Task: estimate the rev-vdW-DF2 result for TaMo3S8 (#187).
Answer: DOS within ~0.4 eV of E_F 0.187 states/eV per atom

Q: What does DFT (PBE) give for ScInO3 (#161) (-1.5% isotropic strain within the (0001) plane)?
A: The lattice parameter a is 5.377 Å, the lattice parameter c is 14.83 Å, the density ρ is 5.574 g/cc, the mean nearest-neighbour distance is 2.074 Å, the shortest bond length from Sc to its first coordination sphere is 2.059 Å and the longest Sc bond length in the first coordination shell is 2.212 Å.

Task: estimate the Stillinger-Weber (force field) result for wurtzite zinc sulfide.
Answer: Voigt–Reuss–Hill shear modulus 22.24 GPa, polycrystalline Young's modulus (Hill) 61.03 GPa, elastic stiffness constant C11 111.2 GPa, elastic stiffness constant C12 64.91 GPa, elastic stiffness constant C13 63.11 GPa and elastic stiffness constant C33 111.3 GPa
Experiment gives it a shear modulus of 33.3 GPa (single crystal), a Young's modulus of 87.3 GPa (single crystal), a C11 of 122 GPa (single crystal, ultrasonic), a C12 of 60 GPa (wurtzite (2H), single crystal, 298 K), a C13 of 50.9 GPa and a C33 of 140 GPa (single crystal, ultrasonic).

Q: What does DFT (PBE) give for a two-dimensional structure of molybdenum disulfide (MoS2) (uniaxially strained by +2% along a shortest lattice vector) (remark: without LO-TO splitting)?
A: The highest-frequency Γ mode without LO–TO splitting is 455 cm⁻¹.

Task: estimate the SevenNet-0 (machine-learned potential) result for Cd2HgZnSe4 (#156).
Answer: Voigt–Reuss–Hill shear modulus 13.31 GPa, polycrystalline Young's modulus (Hill) 36.37 GPa, elastic stiffness constant C11 62.96 GPa, elastic stiffness constant C12 38.58 GPa, elastic stiffness constant C13 32.18 GPa and elastic stiffness constant C33 77.15 GPa

Q: What does DFT (PBEsol) give for magnesium germanium nitride (MgGeN2) (#156)?
A: The elastic stiffness constant C33 is 281.1 GPa, the elastic stiffness constant C44 is 55.06 GPa, the ν_H is 0.280, the polycrystalline longitudinal elastic wave velocity v_l is 7.363 km/s, the v_t (polycrystal) is 4.071 km/s and the Debye temperature from elastic wave velocities is 590.3 K.

Q: What does DFT (PBEsol) give for WN (P63/mmc)?
A: The mean atomic volume is 10.0 Å³/atom.
In experiments on WN (P-6m2), the volume is 10.23 Å³/atom (diffraction).

Q: What does DFT (r2SCAN) give for Sc2AlN3 (#71) (-1.5% isotropic strain within the (001) plane)?
A: The lattice parameter a is 3.025 Å, the length of lattice vector b is 4.379 Å, the lattice parameter c is 9.270 Å, the density ρ is 4.297 g/cc, the mean nearest-neighbour distance is 2.119 Å and the shortest bond length from N to its first coordination sphere is 2.082 Å.

Task: estimate the revTPSS result for CoNi (#129).
Answer: net magnetic moment μ 1.15 μB/atom
When CoNi (alloy, Fm-3m) is measured, the saturation moment per atom is 1.235 μB (magnetic induction).

Task: estimate the DFT (PBEsol) result for alpha-cristobalite silica (#92) (3 GPa).
Answer: dilatation ΔV/V -15.78 %

Task: estimate the DFT (PBEsol) result for kesterite CZTSe (#82).
Answer: mean atomic volume 23.0 Å³/atom
In experiments on Cu2ZnSnSe4 (I-42m), the volume is 22.93 Å³/atom (diffraction).

Task: estimate the GW (G0W0 from PBE) result for zirconium disulfide (ZrS2) (#137).
Answer: theoretical bandgap 1.53 eV
Experiment gives ZrS2 (1T, P-3m1) a band gap of 1.68 eV.

Task: estimate the DFT (PBEsol) result for wurtzite SiGe (#186).
Answer: lowest zone-center optical phonon frequency (negative if imaginary) 69.17 cm⁻¹

Task: estimate the hybrid DFT (HSE06) result for a two-dimensional structure of GeSSe (+2% in-plane biaxial strain).
Answer: theoretical bandgap 0.92 eV

Q: What does DFT (PBEsol) give for La2PtAuAl6 (Cm)?
A: The mean atomic volume is 20.3 Å³/atom.

Task: estimate the DFT (PBE) result for ScGaN2 (#166) (in the unit cell of ScInN2).
Answer: lowest zone-center optical phonon frequency (negative if imaginary) -91.60 cm⁻¹, ε_∞ (isotropic average) 10.46 and directionally averaged long-wavelength refractive index 3.235

Q: What does DFT (r2SCAN) give for SbNbO4 (#14) (initially P-1)?
A: The lowest zone-center optical phonon frequency (negative if imaginary) is 47.39 cm⁻¹, the ε_∞ (isotropic average) is 5.221 and the directionally averaged long-wavelength refractive index is 2.285.
Experiment gives SbNbO4 (stibiocolumbite, Pna21) a refractive index of 2.44 (at 589 nm, middle principal value).

Task: estimate the DFT (r2SCAN) result for defect chalcopyrite cadmium thioaluminate (+1.2% isotropic strain within the (110) plane).
Answer: lattice parameter c 10.27 Å, density ρ 3.031 g/cc, mean nearest-neighbour distance 2.302 Å, shortest bond length from Al to its first coordination sphere 2.258 Å, longest Al bond length in the first coordination shell 2.269 Å and (110) out-of-plane strain -0.802 %
Measurements on unstrained CdAl2S4 (CdGa2S4 type, I-4) find a = 5.552, c = 10.103 Å. Measurements on unstrained CdAl2S4 (thiogallate, I-4) find a density of 3.06 g/cm³.

Q: What does DFT (PBEsol) give for Mg2AsI (#160)?
A: The elastic stiffness constant C33 is 27.62 GPa, the elastic stiffness constant C44 is 5.55 GPa, the ν_H is 0.331, the polycrystalline longitudinal elastic wave velocity v_l is 3.313 km/s, the v_t (polycrystal) is 1.667 km/s and the Debye temperature from elastic wave velocities is 176.8 K.

Task: estimate the WC result for Zr4PtZn (#12) (remark: doubtful: it includes the strain energy of another functional's geometry).
Answer: enthalpy of formation -0.47 eV per atom

Q: What does rev-vdW-DF2 give for PtPbCSn (#156)?
A: The mean atomic volume is 21.2 Å³/atom.

Task: estimate the DFT (r2SCAN) result for MnZnO2 (#187) (remark: not the ground state).
Answer: net magnetic moment μ 1.24 μB/atom

Q: What does PET-OMat-S (machine-learned potential) give for Sc2YN3 (#139)?
A: The Voigt–Reuss–Hill shear modulus is 133.6 GPa, the polycrystalline Young's modulus (Hill) is 319.0 GPa, the elastic stiffness constant C11 is 355.5 GPa, the elastic stiffness constant C12 is 73.52 GPa, the elastic stiffness constant C13 is 89.39 GPa and the elastic stiffness constant C33 is 347.8 GPa.

Task: estimate the DFT (LDA) result for TaW (#65).
Answer: enthalpy of formation -0.08 eV per atom